Q: What does HISS give for Zr₂CuAs₄ (zirconium copper arsenide) (space group P4̄m2, #115) (-1.5% biaxial strain in the (001) plane)?
A: The cell volume per atom is 18.1 A^3/atom.

Q: What does HSE06 give for Al₃As₄In₃Sb₂ (space group P3m1, #156)?
A: The cell volume per atom is 27.8 A^3/atom.

Q: What does PBEsol give for Ti₂Se₃ (titanium selenide) (space group R3̄c, #167) (+1% biaxial strain in the (0001) plane)?
A: The cell volume per atom is 20.0 A^3/atom.

Q: What does HSE06 give for CGeSi₄ (space group Imm2, #44)?
A: The cell volume per atom is 17.0 A^3/atom.

Q: What does PET-OMat-S (machine-learned potential) give for BaSSeSr (space group R3m, #160)?
A: The cell volume per atom is 32.4 A^3/atom.

Q: What does HSEsol give for the V-Ru-Ga compound V₅RuGa₂ (space group P4̄m2, #115)?
A: The cell volume per atom is 12.8 A^3/atom.

Task: estimate the r2SCAN result for monoclinic O₃Y₂ (space group C2/m, #12).
Answer: cell volume per atom 13.8 A^3/atom
Experimentally, O3Y2 (Ia-3) has a volume of 14.87 Å³/atom (diffraction).

Q: What does r2SCAN give for Ag₃NbSeTe₃ (space group R3m, #160)?
A: The cell volume per atom is 27.0 A^3/atom.

Q: What does PET-OMAD-S (machine-learned potential) give for InAsO4 (space group Cmcm)?
A: The cell volume per atom is 13.3 A^3/atom.

Q: What does LDA give for Bi2O2Se (space group I4/mmm) (+2% biaxial strain in the (100) plane)?
A: The cell volume per atom is 18.6 A^3/atom.
In the lab, unstrained Bi2O2Se (I4/mmm) shows a volume of 18.49 Å³/atom (diffraction).

Q: What does SevenNet-0+D3(BJ) (machine-learned potential) give for CaCdCl₂F₂ (space group P2/m, #10)?
A: The cell volume per atom is 20.0 A^3/atom.

Q: What does LDA give for GeP₂ (space group Pa3̄, #205) (at 16 GPa)?
A: The cell volume per atom is 14.9 A^3/atom.